## Mg2Pt (I4/mcm)
r2SCAN results
heat of formation: -0.7 eV atom⁻¹
experiment: formation enthalpy -196 kJ/mol (at 298 K, by solution calorimetry)